First-principles data

Formula & Symmetry & Method & Remark & Result & expt. \\
\hline
Fe5V4O15 & C2/c & r2SCAN+U & - & largest atomic moment 3.94 μB; magnetisation 0.00 T; lead of parallel spins over the best other order -53 meV per magnetic atom & - \\
Cu2RuWO6 & I4/mmm & r²SCAN & the magnetic order is undecided & largest atomic moment 0.67 μB; magnetisation 0.12 T; size of the spin polarisation at Fermi level 52 %; lead of parallel spins over the best other order 15 meV per magnetic atom & - \\
Ir2MnSi & I4/mmm & r²SCAN & - & largest atomic moment 3.67 μB; magnetisation 0.00 T; size of the spin polarisation at Fermi level 0.00 %; lead of parallel spins over the best other order -15 meV per magnetic atom & - \\
CaNiPd2 & P4/mmm & PBEsol & - & largest atomic moment 0.56 μB; magnetisation 0.13 T; size of the spin polarisation at Fermi level 60 %; lead of parallel spins over the best other order 22 meV per magnetic atom & - \\
FeCoPt2 & P4/mmm & r²SCAN & - & largest atomic moment 3.37 μB; magnetisation 1.27 T; size of the spin polarisation at Fermi level 34 %; lead of parallel spins over the best other order 22 meV per magnetic atom & - \\
Ba4Mo2TcO12 & R-3m & r2SCAN+U & - & largest atomic moment 1.59 μB; magnetisation 0.00 T; lead of parallel spins over the best other order -46 meV per magnetic atom & - \\
MnNb6O4 & P4/mmm & PBEsol & - & largest atomic moment 2.83 μB; magnetisation 0.00 T; size of the spin polarisation at Fermi level 0.00 %; lead of parallel spins over the best other order -63 meV per magnetic atom & - \\
Bi2FeO5 & P4/nmm & r2SCAN+U+rVV10 & the magnetic order is undecided & largest atomic moment 3.61 μB; magnetisation 0.00 T; size of the spin polarisation at Fermi level 0.00 %; lead of parallel spins over the best other order -2 meV per magnetic atom & - \\
FePd2Sb2 & P-6m2 & r²SCAN & - & largest atomic moment 2.64 μB; magnetisation 0.00 T; size of the spin polarisation at Fermi level 0.00 %; lead of parallel spins over the best other order -33 meV per magnetic atom & - \\
SrInRuO5 & P2_12_12_1 & r2SCAN+rVV10 & - & largest atomic moment 1.42 μB; magnetisation 0.00 T; lead of parallel spins over the best other order -43 meV per magnetic atom & - \\
Mn3Ir & P63/mmc & r²SCAN & - & largest atomic moment 3.75 μB; magnetisation 0.83 T; size of the spin polarisation at Fermi level 33 %; lead of parallel spins over the best other order -333 meV per magnetic atom & Mn3Ir (phase not stated): ordered moment 2.6 μB (for Mn) \\
ZnCr2ZrSe6 & P2/m & r2SCAN+rVV10 & the magnetic order is undecided & largest atomic moment 2.90 μB; magnetisation 0.32 T; lead of parallel spins over the best other order 0.0 meV per magnetic atom & - \\
MnVO3-I & - & r2SCANh & - & largest atomic moment 4.05 μB; magnetisation 0.00 T; lead of parallel spins over the best other order -18 meV per magnetic atom & - \\
Mg2MnRuN4 & I-4 & r²SCAN & - & largest atomic moment 3.26 μB; magnetisation 0.35 T; size of the spin polarisation at Fermi level 62 %; lead of parallel spins over the best other order 21 meV per magnetic atom & - \\
T′-lanthanum cuprate & - & HSE06 & - & largest atomic moment 0.65 μB; magnetisation 0.00 T; lead of parallel spins over the best other order -177 meV per magnetic atom & La2CuO4 (Cmce): ordered moment 0.6 μB (for Cu, neutron diffraction) \\
(H3O)Mn(HSO4)(O2)(SO4)·4H2O & P-1 & r2SCAN+U+rVV10 & - & largest atomic moment 2.46 μB; magnetisation 0.00 T; lead of parallel spins over the best other order -68.6 meV per magnetic atom & - \\
MnFe2F9 & C2/c & r2SCAN+U & - & largest atomic moment 4.08 μB; magnetisation 0.00 T; lead of parallel spins over the best other order -87 meV per magnetic atom & - \\
Fe7Ga4Al4 & P-43m & PBEsol & - & largest atomic moment 1.13 μB; magnetisation 0.25 T; size of the spin polarisation at Fermi level 71 %; lead of parallel spins over the best other order 8 meV per magnetic atom & - \\
Mn2WO7 & P2_1/c & r2SCAN+U+rVV10 & - & largest atomic moment 2.53 μB; magnetisation 0.00 T; lead of parallel spins over the best other order -8 meV per magnetic atom & - \\
ZnSc2CrO6 & C2/c & r2SCAN+U & - & largest atomic moment 1.75 μB; magnetisation 0.21 T; lead of parallel spins over the best other order 1 meV per magnetic atom & - \\
MnGaSi & P4/mmm & r²SCAN & the magnetic order is undecided & largest atomic moment 3.53 μB; magnetisation 0.24 T; size of the spin polarisation at Fermi level 9 %; lead of parallel spins over the best other order 0.0 meV per magnetic atom & - \\
Mn3TiN3 & P4/mmm & r²SCAN & the magnetic order is undecided & largest atomic moment 3.44 μB; magnetisation 0.00 T; size of the spin polarisation at Fermi level 0.00 %; lead of parallel spins over the best other order -176 meV per magnetic atom & - \\
NaLaCr2O4 & P4/mmm & r2SCAN+U & - & largest atomic moment 2.81 μB; magnetisation 0.00 T; lead of parallel spins over the best other order -254 meV per magnetic atom & - \\
Ni2Fe10O15(SeO3)2 & R32 & r2SCAN+U+rVV10 & - & largest atomic moment 3.88 μB; magnetisation 0.00 T; lead of parallel spins over the best other order -221 meV per magnetic atom & - \\